First-principles data

Within MACE-MPA-0 (machine-learned potential), Ir2CaC2 [Fddd, #70] is found to have an E_form of -0.01 eV per atom.
Within r2SCAN+D3(BJ), SbPO4 [Cmcm, #63] is found to have an atomic volume of 13.6 Å3/atom.
Ca2Cu3Si [R-3m] was studied in HSE, where its calculated bandgap energy equals 0.00 eV.
In2TlRbSe2 [P-1, #2] was studied in PET-MAD-S 1.6 (machine-learned potential), where its E_form equals -0.74 eV per atom.
Sr4Te2Br3Cl [Cm, #8] was studied in HSE06+D3(BJ), where its atomic volume equals 32.9 Å3/atom.
Within r2SCANh, Ca3ZnO4 [Pm] is found to have a calculated direct gap Eg,dir of 3.512 eV.
Within r2SCAN+D3(BJ), WLuSr2O6 [C2/m, #12] is found to have an atomic volume of 13.5 Å3/atom.
Within PET-OMAD-S (machine-learned potential), B19 TiNi [Pmma] (remark: doubtful: it relaxed to a cell whose proportions differ from the given one's by over 8%) is found to have an atomic volume of 13.0 Å3/atom. In the lab, TiNi (P21/m) shows a volume of 13.70 Å³/atom (diffraction).
Within SCAN+rVV10, SnWMoS6 [Cm] (+1% uniaxial strain along [010]) is found to have a strain energy of 1.103 meV/atom and an applied uniaxial stress (σ > 0 for tension) of 1.890 GPa.
Within r2SCAN+rVV10, Al3Ni4Pt2Ge3 [I4/mmm, #139] is found to have a calculated bandgap energy of 0.00 eV.
CrIr2 [Fmmm] was studied in GGA-PBEsol (remark: doubtful: it relaxed to a cell whose proportions differ from the given one's by over 8%), where its average DOS within approximately ±0.4 eV of the Fermi level equals 0.956 states/eV per atom, its G_VRH equals 204.1 GPa, its Hill-averaged Young's modulus equals 513.1 GPa, its largest normal-mode wavenumber at the simulation cell's Brillouin-zone center equals 276.4 cm-1, its ν (Hill average) equals 0.257 and its polycrystalline longitudinal sound velocity equals 5.829 km s⁻¹.
Within r²SCAN, TlRb3Cl4 [I4/mmm, #139] is found to have an atomic volume of 35.3 Å3/atom.
In3Cd2NaBa6 [Immm, #71] was studied in r²SCAN, where its atomic volume equals 39.4 Å3/atom.
SnF3 [Fm-3m, #225] was studied in HSE, where its calculated bandgap energy equals 4.12 eV.
Pb5Se7 [C2/m, #12] (keeping the Sn5Se7 lattice) was studied in GGA-PBEsol, where its mean nearest-neighbor separation equals 2.823 Å and its average Pb-site bond length (first coordination sphere) equals 2.848 Å.
Within GGA-PBEsol, Ca6Se3O2 [C2/m, #12] (+1% isotropic strain within the (001) plane) is found to have a strain energy of 1.559 meV/atom and an average of the two in-plane principal stresses (tension taken as positive) of 1.122 GPa.
Al2NiSc [Cmcm, #63] was studied in PBEsol+DMFT, where its calculated bandgap energy equals 0.00 eV.
Within r²SCAN, TiZn2GeO6 [R3, #146] is found to have an E_form of -2.17 eV per atom.
Within HSE12, GaSc2Y3N6 [P4/mmm, #123] is found to have a bulk elastic modulus of 190 GPa.
Within GGA-PBEsol, CsCl-type AlRu (-4.5% uniaxial deformation along [111], cell otherwise fixed) (remark: without LO-TO splitting) is found to have a highest Γ-point phonon frequency of 399 cm-1.
Within HSE, AgSbS [Pmn21] (on the lattice of CuSbS) is found to have a calculated bandgap energy of 0.00 eV.
Within HSE, InAu2PdCo [P3m1, #156] (remark: not the ground state) is found to have an atomic volume of 18.5 Å3/atom.
Within HSE, AuZrMgLi [F-43m, #216] is found to have a calculated direct gap Eg,dir of 0.602 eV.
Within SevenNet-l3i5 (machine-learned potential), GaMg2Si [Amm2, #38] is found to have an E_form of -0.05 eV per atom.
Ge2SeTe [R3m] was studied in DFT-LDA, where its min. optical phonon freq. at Γ (imag. as negative) equals 62.77 cm-1.
rutile-type CaBr2 was studied in GGA-PBEsol, where its atomic volume equals 32.8 Å3/atom. In experiments on CaBr2 (Pnnm), the volume is 32.74 Å³/atom (diffraction).
Within PBEsol+D3, NaC2O2 [C2/m, #12] is found to have a calculated direct gap Eg,dir of 2.263 eV.
Within GGA-PBEsol, Sc3PTe2 [I4/mmm, #139] (keeping the In3PTe2 lattice) (remark: without LO-TO splitting) is found to have a highest Γ-point phonon frequency of 380 cm-1.
Within HSE, Cu2CaAs2 [P-3m1, #164] is found to have an average DOS within approximately ±0.2 eV of the Fermi level of 0.438 states/eV per atom.
Within r2SCAN+D3(BJ), Na3KH2O2Cl2 [Pm, #6] (remark: doubtful: it includes the strain energy of another functional's geometry) is found to have an E_mix (ref. K2HOCl and Na2HOCl, both P21/m) of 19.48 meV/atom.
Within MACE-MPA-0 (machine-learned potential), Mg5Be3S6Se2 [P3m1, #156] is found to have an E_form of -1.14 eV per atom.
Within r²SCAN, AlZn2SrSi [Imm2, #44] is found to have an E_form of -0.36 eV per atom.